Simulation summary

L10 NiPt (P4/mmm) by DFT (PBE) => density of states within about 0.2 eV of the Fermi energy 1.509 states/eV per atom, average band velocity magnitude at EF 3.175 10⁵ m/s, spin polarization P close to the Fermi level -55.79 %
cubic Laves phase Au2Na, uniaxially strained by +1.5% along [110] by r2SCAN meta-GGA => density of states within about 0.2 eV of the Fermi energy 0.241 states/eV per atom
C2N3Zr5 (R-3m), -2.25% (0001) biaxial strain by MS2 => density of states within about 0.2 eV of the Fermi energy 0.252 states/eV per atom
InAlCO (P3m1), +2.4% biaxial strain in the (0001) plane, other dimensions held by PBE+D3 (remark: doubtful: the average over energy may be far from the value at the Fermi level itself, and can even change the other way) => density of states within about 0.2 eV of the Fermi energy 0.142 states/eV per atom
C2CrN3Zr4 (I4/mmm) by LDA (VWN) => density of states within about 0.2 eV of the Fermi energy 0.287 states/eV per atom, spin polarization P close to the Fermi level 14.33 %, maximum atom-resolved spin moment 2.484 μB
Cr3Re7 (P3m1) by r2SCAN meta-GGA => density of states within about 0.2 eV of the Fermi energy 1.042 states/eV per atom
NbNiSi4 (F222) by DFT (PBEsol) => density of states within about 0.2 eV of the Fermi energy 0.710 states/eV per atom
HfPtSSe3 (P3m1) by DFT-LDA => density of states within about 0.2 eV of the Fermi energy 0.138 states/eV per atom
Al2AsGa2N3 (Pm) by WC => density of states within about 0.2 eV of the Fermi energy 0.054 states/eV per atom
CaYSbS (P4/mmm) by r2SCAN meta-GGA => density of states within about 0.2 eV of the Fermi energy 0.021 states/eV per atom
AuIn (P4/mmm) by r2SCAN meta-GGA => density of states within about 0.2 eV of the Fermi energy 0.261 states/eV per atom, average band velocity magnitude at EF 13.30 10⁵ m/s
CHf2Te2 (I4/mmm) by PBE+D3(BJ) (remark: doubtful) => density of states within about 0.2 eV of the Fermi energy 0.229 states/eV per atom
LaSn2 (Cmmm) by DFT (PBEsol) => density of states within about 0.2 eV of the Fermi energy 0.514 states/eV per atom
HfSi4Ti (F222) by RPBE => density of states within about 0.2 eV of the Fermi energy 0.348 states/eV per atom
P4As (I4/mmm) by DFT (PBE) => density of states within about 0.2 eV of the Fermi energy 0.371 states/eV per atom
N2TaW (P3m1) by DFT (PBE) => density of states within about 0.2 eV of the Fermi energy 0.624 states/eV per atom
B2 AlPd, +1% (110) biaxial strain, out-of-plane dimension fixed by rSCAN => density of states within about 0.2 eV of the Fermi energy 0.307 states/eV per atom, average band velocity magnitude at EF 10.93 10⁵ m/s
AgInSe2 (I41/amd) by DFT-LDA => density of states within about 0.2 eV of the Fermi energy 0.263 states/eV per atom
Ge4Sn (C2/m) by AM05 => density of states within about 0.2 eV of the Fermi energy 0.050 states/eV per atom
CSZr2 MAX phase (P63/mmc), +1.2% (11-20) biaxial strain by DFT (PBEsol) => density of states within about 0.2 eV of the Fermi energy 0.197 states/eV per atom, E_strained − E_unstrained 4.852 meV per atom, mean biaxial stress (tension positive) 4.346 GPa
ReSSe (P-3m1), +3% (0001) biaxial strain, out-of-plane dimension fixed by r²SCAN+D3(BJ) => density of states within about 0.2 eV of the Fermi energy 1.076 states/eV per atom, E_strained − E_unstrained 7.892 meV per atom, mean biaxial stress (tension positive) 0.755 GPa
TaSnTe4, sheet by DFT (PBEsol) (remark: doubtful) => density of states within about 0.2 eV of the Fermi energy 0.282 states/eV per atom
Ge3Sn (R3m), uniaxially strained by -1% along [11-20] by PBE+D3 => density of states within about 0.2 eV of the Fermi energy 0.058 states/eV per atom
MnFe (P4/mmm), +0.8% uniaxial strain along [001] by WC (remark: doubtful) => density of states within about 0.2 eV of the Fermi energy 1.456 states/eV per atom, average band velocity magnitude at EF 3.306 10⁵ m/s
Mn3Sn (P63/mmc), spins alternating (0001) planes by RPBE => density of states within about 0.2 eV of the Fermi energy 0.636 states/eV per atom, maximum atom-resolved spin moment 1.894 μB [measured: Mn3Sn (P63/mmc): ordered moment 3 μB (for Mn, by neutron diffraction)]
Bi2Ni3Sn2 (Cm), uniaxially strained by +2% along [100] by DFT (PBE) => density of states within about 0.2 eV of the Fermi energy 0.531 states/eV per atom, E_strained − E_unstrained 2.175 meV per atom, uniaxial stress σ (positive in tension) 1.829 GPa
Sr (Im-3m) by AM05 => density of states within about 0.2 eV of the Fermi energy 1.376 states/eV per atom, average band velocity magnitude at EF 2.668 10⁵ m/s
NbPtTe4 (P2/m) by r²SCAN+rVV10 => density of states within about 0.2 eV of the Fermi energy 0.602 states/eV per atom
GaSeTeTl (P-3m1) by DFT-LDA => density of states within about 0.2 eV of the Fermi energy 0.117 states/eV per atom
SnTi2CGe2 (P3m1), on the lattice of SnSi2CGe2 by rev-vdW-DF2 => density of states within about 0.2 eV of the Fermi energy 0.588 states/eV per atom
ScMn2Sb2 (P-3m1), -2.4% biaxial strain in the (0001) plane by AM05 => density of states within about 0.2 eV of the Fermi energy 0.884 states/eV per atom, maximum atom-resolved spin moment 3.309 μB
Ge2Si5Sn (P3m1), +1.6% (0001) biaxial strain by revTPSS => density of states within about 0.2 eV of the Fermi energy 0.118 states/eV per atom, E_strained − E_unstrained 1.458 meV per atom, mean biaxial stress (tension positive) 2.701 GPa